Calculated properties

When Pd2ZrSn (Fm-3m) is measured, a = 6.561 Å (cubic MnCu2Al-type full Heusler, 300 K, powder XRD). vdW-DF2 gives Heusler Pd2ZrSn a lattice constant a of 6.822 Å. revTPSS gives Na2Be4(B2O5)(BO3)2 [P1] a lattice constant a of 8.882 Å, a b of 12.853 Å, a c-axis lattice parameter of 15.323 Å, an interaxial angle alpha of 89.98 °, a beta of 89.97 ° and a γ of 69.71 °. Experimentally, BaH2 (Pnma) has a = 6.782, b = 4.16, c = 7.843 Å (orthorhombic cotunnite-type, 298 K, Pnma setting, neutron powder diffraction, on the paper's own axes). GGA-PBEsol predicts that BaH2 [Pnma] has a lattice constant a of 6.639 Å, a b of 4.113 Å and a c-axis lattice parameter of 7.709 Å. In the lab, Zr2InC (P63/mmc) shows a = 3.34, c = 14.91 Å (MAX phase). r²SCAN gives Zr2InC MAX phase [P63/mmc] a lattice constant a of 3.363 Å and a c-axis lattice parameter of 15.029 Å. When Ag3VO4 (C2/c) is measured, a = 10.188, b = 4.975, c = 10.201 Å (single crystal, 153 K, single-crystal X-ray diffraction, on the paper's own axes). revPBE predicts that Ag3VO4 [C2/c] has a lattice constant a of 11.092 Å, a b of 5.294 Å, a c-axis lattice parameter of 10.363 Å and a beta of 118.17 °. Experiment gives MgSiO3 (R-3) a = 4.728, c = 13.559 Å (ilmenite type). optB86b-vdW predicts that akimotoite (MgSiO3) [R-3] has a lattice constant a of 4.765 Å and a c-axis lattice parameter of 13.618 Å. Experimentally, MnSn2 (I4/mcm) has a = 6.66 Å (tI12). BEEF-vdW gives MnSn2 [I4/mcm] a lattice constant a of 6.760 Å and a c-axis lattice parameter of 5.551 Å. When YbAgGe (P-62m) is measured, a = 7.05, c = 4.14 Å (ZrNiAl type, 298 K). PBE0 gives YbAgGe [P-62m] a lattice constant a of 7.128 Å and a c-axis lattice parameter of 4.407 Å. rev-vdW-DF2 gives K2CuGa3Se6 [C2/c] a lattice constant a of 11.081 Å, a b of 11.100 Å, a c-axis lattice parameter of 20.819 Å and a beta of 97.72 °. When NaLuS2 (R-3m) is measured, a = 3.885, c = 19.87 Å (α-NaFeO2 type, X-ray diffraction). LDA predicts that NaLuS2 [R-3m] has a lattice constant a of 3.806 Å and a c-axis lattice parameter of 19.378 Å. As measured, TmIn3 (Pm-3m) has a = 4.549 Å (diffraction). GGA-PBE predicts that TmIn3 [Pm-3m] has a lattice constant a of 4.623 Å. In the lab, ErSi2 (P6/mmm) shows a = 3.799, c = 4.089 Å (AlB2 type). GGA-PBEsol predicts that ErSi2 [P6/mmm] has a lattice constant a of 4.061 Å and a c-axis lattice parameter of 3.798 Å. When AuGa2 (Fm-3m) is measured, a = 6.076 Å. AM05 predicts that fluorite-type AuGa2 has a lattice constant a of 6.077 Å. As measured, In6S7 (P21/m) has a = 9.09, b = 3.887 Å (crystal structure determination, on the paper's own axes). vdW-DF-cx predicts that In6S7 [P2_1/m] has a lattice constant a of 9.084 Å, a b of 3.884 Å, a c-axis lattice parameter of 17.079 Å and a beta of 101.72 °. Experimentally, PbBrF (P4/nmm) has a = 4.188, c = 7.605 Å (tetragonal). r2SCAN+rVV10 gives PbBrF [P4/nmm] a lattice constant a of 4.170 Å and a c-axis lattice parameter of 7.556 Å. Experiment gives NaCrSi2O6 (C2/c) a = 9.579, b = 8.722, c = 5.267 Å (single crystal, 297 K, single-crystal X-ray diffraction, on the paper's own axes). vdW-DF3-opt2 gives NaCrSi2O6 [C2/c] a lattice constant a of 9.623 Å, a b of 8.699 Å, a c-axis lattice parameter of 5.278 Å and a beta of 107.35 °. Measurements on ZnWO4 (P2/c) find a = 4.684, b = 5.71, c = 4.922 Å (monoclinic wolframite, powder, diffraction, on the paper's own axes). rev-vdW-DF2 predicts that wolframite-type ZnWO4 has a lattice constant a of 4.692 Å, a b of 5.758 Å, a c-axis lattice parameter of 4.941 Å and a beta of 90.61 °. In experiments on Ru2MnGe (Fm-3m), a = 5.985 Å (L21, 298 K). LDA predicts that Ru2MnGe [Fm-3m] has a lattice constant a of 5.881 Å. As measured, Ho (P63/mmc) has a = 3.56, c = 5.63 Å (hcp (A3)). r2SCANh gives hcp Ho a lattice constant a of 3.580 Å and a c-axis lattice parameter of 5.774 Å. Measurements on PdCu3 (Pm-3m) find a = 3.722 Å (L1_2). LAK gives L12 PdCu3 a lattice constant a of 3.769 Å. Experiment gives Ba3V2O8 (R-3m) a = 5.78, c = 21.34 Å (single crystal, 298 K). BEEF-vdW predicts that Ba3V2O8 [R-3m] has a lattice constant a of 5.890 Å and a c-axis lattice parameter of 21.535 Å. In experiments on Ti3Ir (Pm-3n), a = 5.01 Å (A15). vdW-DF-cx predicts that A15 Ti3Ir has a lattice constant a of 4.960 Å. Experiment gives Tb (P63/mmc) a = 3.606, c = 5.697 Å (α, close-packed hexagonal, 297 K). HSEsol predicts that hcp Tb has a lattice constant a of 3.599 Å and a c-axis lattice parameter of 5.735 Å. r2SCAN+D4 gives 7M weberite Ca2Ta2O7 a lattice constant a of 12.694 Å, a b of 7.363 Å, a c-axis lattice parameter of 42.423 Å and a beta of 95.69 °.